First-principles data

MACE-MPA-0 (machine-learned potential) gives cubic CoRb₃H₆ (space group Fm-3m) (pressure: 3 GPa) an average volume per atom of 13.8 Å³/atom.
PBEsol gives hexagonal CrW₄NbN₆ (space group P-6m2) (FM) a ΔEf of -0.52 eV atom⁻¹.
PBEsol gives Rh5Ni2 (space group I4/mmm) (at 4 GPa) an average volume per atom of 12.5 Å³/atom.
PET-OMAD-S (machine-learned potential) gives orthorhombic AlHf₇C₂N₂ (space group Pmm2) (ε_biax = -1.5% in the (001) plane) an average volume per atom of 14.8 Å³/atom.
Experimentally, unstrained UAl2 (Fd-3m) has a density of 8.1 g/cm³ (293 K). PBEsol gives UAl2 (space group Fd-3m) (+2% uniaxial strain along [001]) a mass density of 8.662 g/cm^3, an average nearest-neighbour interatomic distance of 2.842 Å, a d_min(Al–first shell) of 2.685 Å, a distance from Al to its farthest first-shell neighbor of 2.715 Å and a strain averaged over the two transverse directions of -0.207 %.
HISS gives tetragonal NiCo₄Si₅ (space group P4/m) a density of states within about 0.2 eV of the Fermi energy of 0.130 states/eV per atom, a spin polarization around the Fermi energy of -14.44 % and a maximum site-projected spin moment of 0.810 μ_B.
PBEsol predicts that orthorhombic Zr₂Ca₃SrS₄Te₄ (space group Amm2) has a mass density of 4.449 g/cm^3, an average nearest-neighbour interatomic distance of 2.772 Å, an a of 6.882 Å, a lattice constant b of 6.883 Å, a cell length c of 16.22 Å and an average Ca-site bond length (9 nearest neighbors) of 3.335 Å.
Measurements on NbN (Fm-3m) find a volume of 10.47 Å³/atom (diffraction). PBEsol gives cubic NbN an average volume per atom of 10.5 Å³/atom.
PBEsol gives trigonal Zr₃Hf₂N₄ (space group P-3m1) (ε_biax = +1.5% in the (0001) plane) (remark: doubtful: the average over energy may be far from the value at the Fermi level itself, and can even change the other way) a density of states within about 0.2 eV of the Fermi energy of 0.533 states/eV per atom.
PBEsol gives tetragonal Ga₂CuPS₂ (space group I-4m2) an average electron effective mass of 0.12 mₑ.
SevenNet-0 (machine-learned potential) predicts that tetragonal Sc₂Sr₂O₅ (space group P4/mmm) has a lowest zone-centre optic mode frequency (negative when imaginary) of -58.85 cm^-1.
MACE-MPA-0 (machine-learned potential) predicts that tetragonal Al₅Cu₃NiCo (space group P4mm) has a lowest zone-centre optic mode frequency (negative when imaginary) of 77.16 cm^-1.
rVV10 gives monoclinic C₂P₂O₆S₂ (space group C2/c) (pressure: 6 GPa) (remark: doubtful) an average electron effective mass of 1.08 mₑ.
LDA predicts that rhombohedral In₃B₂As₂Sb₃ (space group R3m) (remark: doubtful: it includes the strain energy of another functional's geometry) has a ΔEf of 0.46 eV atom⁻¹.
r2SCAN predicts that tetragonal SnAl₄GeTe₂ (space group I-4) (uniaxial strain ε = -1.2% along [110]) has a harmonic average of the effective mass of holes over crystal directions of 0.224 mₑ, a total energy per atom referenced to zero strain of 1.065 meV atom⁻¹ and a uniaxial stress σ (positive in tension) of -0.980 GPa.
HSE06 predicts that monoclinic Pt₃Si (ε_biax = +0.75% in the (001) plane) has a calculated energy band gap of 0.00 eV.
r2SCAN gives HfZr2PdNi3Sb4 (space group Pm) an a of 6.798 Å, a lattice constant b of 4.195 Å, a cell length c of 7.468 Å, a mass density of 8.824 g/cm^3, an average nearest-neighbour interatomic distance of 2.593 Å and a cell angle beta (conventional cell) of 92.61 deg.
PBEsol gives rhombohedral Sn₂LiCa₄ (space group R-3m) a density of states within about 0.2 eV of the Fermi energy of 0.472 states/eV per atom.
r2SCAN predicts that La2PdGa3 (space group Fmmm) (on the lattice of Sr2PdGa3) has an average nearest-neighbour interatomic distance of 2.782 Å and an average La-site bond length (12 nearest neighbors) of 3.415 Å.
MACE-MPA-0 (machine-learned potential) gives tetragonal Ga₄Cu₃NiCa₂ (space group P-4m2) a lowest zone-centre optic mode frequency (negative when imaginary) of 41.55 cm^-1.
BEEF-vdW predicts that rhombohedral Co₄NiGe₂ (space group R-3m) ((0001) in-plane biaxial strain of +1.5%, no out-of-plane cell relaxation) has a net magnetic moment μ of 0.31 μB/atom.
r2SCAN+D3(BJ) predicts that trigonal ZrSb₂O₆F₂ (space group P-3m1) has a harmonic average of the effective mass of holes over crystal directions of 2.680 mₑ.
r2SCAN predicts that rhombohedral TiHfFeLiO₆ (space group R3) has a ΔEf of -2.84 eV atom⁻¹.
HSE06 predicts that hexagonal GeSe (space group P6₃mc) (remark: doubtful: it includes the strain energy of another functional's geometry) has a relative energy E_rel (reference: Pmma structure) of 178.7 meV atom⁻¹.
r2SCAN predicts that rhombohedral Ga₆BAs₇ (space group R3m) has a mass density of 5.260 g/cm^3, an average nearest-neighbour interatomic distance of 2.369 Å, an a of 3.930 Å, a cell length c of 67.52 Å and an average Ga-site bond length (4 nearest neighbors) of 2.430 Å.
SCAN predicts that B2 VRu (space group Pm-3m) (at 8 GPa) has a density of states within about 0.2 eV of the Fermi energy of 1.442 states/eV per atom and an avg. Fermi velocity vF of 3.464 10⁵ m/s.
SCAN predicts that cubic AlAgPdHf (space group F-43m) has a calculated energy band gap of 0.00 eV.
r2SCAN gives Heusler AlFe₂V (ε_biax = +1% in the (001) plane) a mass density of 6.854 g/cm^3, an average nearest-neighbour interatomic distance of 2.462 Å, a d_min(Fe–first shell) of 2.462 Å, a distance from Fe to its farthest first-shell neighbor of 2.462 Å and a strain perpendicular to the (001) plane of -0.539 %.
r2SCAN predicts that tetragonal Ag₃Ti₂ (space group I4/mmm) has an a of 3.399 Å, a cell length c of 14.87 Å, a mass density of 8.107 g/cm^3, an average nearest-neighbour interatomic distance of 2.825 Å, a d_min(Ag–first shell) of 2.824 Å and a distance from Ag to its farthest first-shell neighbor of 2.979 Å.
Measurements on InBi (P4/nmm) find a volume of 29.88 Å³/atom (diffraction). MACE-MPA-0 (machine-learned potential) gives InBi (space group P-6m2) an average volume per atom of 30.5 Å³/atom.
EAM (force field) predicts that tetragonal W₈Ti (space group I4/mmm) has a G_VRH of 141.4 GPa, a VRH-averaged elastic modulus E of 362.1 GPa, an elastic stiffness coefficient c11 of 439.8 GPa, an elastic stiffness coefficient c12 of 191.7 GPa, an elastic stiffness coefficient c13 of 186.9 GPa and an elastic stiffness coefficient c33 of 461.4 GPa.
rev-vdW-DF2 predicts that trigonal Zn₅Pb₃S₆Te₂ (space group P3m1) (cell parameters taken from Cd₃Zn₅S₆Te₂) has a calculated direct band gap of 0.807 eV.